First-principles data

When SrN2O6 in Pa-3, #205 is calculated with RPBE, the bulk modulus B0 is 17 GPa. Measurements on SrN2O6 (Pa-3) find a bulk modulus of 33.7 GPa (at 293 K).
We ran AM05 on rhodochrosite (MnCO3) and found that its bulk modulus B0 is 101 GPa. When it is measured, the bulk modulus is 107 GPa (calcite structure, powder, 300 K, high-pressure energy-dispersive XRD).
We ran PBEsol, Reuss's bound at 300 K, on the crystal relaxed again in that on ZrB12 in Fm-3m and found that its bulk modulus B0 is 231 GPa. When it is measured, the bulk modulus is 234 GPa (from elastic constants measured at low temperature).
When 2H-SnS2 is calculated with rVV10, Reuss's bound, as under hydrostatic pressure, the bulk modulus B0 is 30 GPa. In the lab, it shows a bulk modulus of 29 GPa (berndtite, single crystal, isothermal, linear P-V fit to 5 GPa, static compression).
We ran r2SCAN+D4 on Be12Ti in I4/mmm, #139 and found that its bulk modulus B0 is 130 GPa. In experiments on it, the bulk modulus is 117 GPa.
When zinc-blende ZnSe in F-43m is calculated with HSE06+D3, the bulk modulus B0 is 69 GPa. Experimentally, it has a bulk modulus of 61.8 GPa.
We ran vdW-DF-cx on Mg10Si3O18H4 in Pnn2, #34 and found that its bulk modulus B0 is 141 GPa. As measured, Mg10Si3O18H4 (superhydrous phase B, Pnnm) has a bulk modulus of 132 GPa (300 K).
We ran r2SCAN+D4 on CaTiSiO5 in C2/c and found that its bulk modulus B0 is 139 GPa. When CaTiSiO5 (C2/c) is measured, the bulk modulus is 131.4 GPa (titanite structure, A2/a, isothermal, high-pressure phase, fit to data above 3.6 GPa, K' fixed at 4, high-pressure X-ray diffraction).
When rock-salt SrSe in Fm-3m is calculated with LDA, the bulk modulus B0 is 50 GPa. Experimentally, it has a bulk modulus of 45.2 GPa (powder).
We ran r2SCANh on W5B21 in P63/m, #176 and found that its bulk modulus B0 is 301 GPa.
When BaV6O11 in P63/mmc is calculated with r2SCAN, the bulk modulus B0 is 202 GPa.
We ran vdW-DF2 on VDyO4 in I41/amd, #141 and found that its bulk modulus B0 is 126 GPa. Experimentally, it has a bulk modulus of 118 GPa (powder, high-pressure X-ray diffraction in boron nitride).
We ran optB88-vdW on TiOCl in Pmmn, #59 and found that its bulk modulus B0 is 42 GPa. Experiment gives it a bulk modulus of 31 GPa (orthorhombic layered oxyhalide, ambient-pressure phase, 300 K, synchrotron x-ray powder diffraction).
When Cr3Si in Pm-3n is calculated with OFR2, the bulk modulus B0 is 269 GPa.
When C54 TiSi2 in Fddd is calculated with revPBE+D3, the bulk modulus B0 is 166 GPa. In the lab, it shows a bulk modulus of 148.9 GPa (single crystal, Hill average of Nakamura's measured elastic constants).
We ran r2SCANh on LuMnO3 in P63cm and found that its bulk modulus B0 is 181 GPa.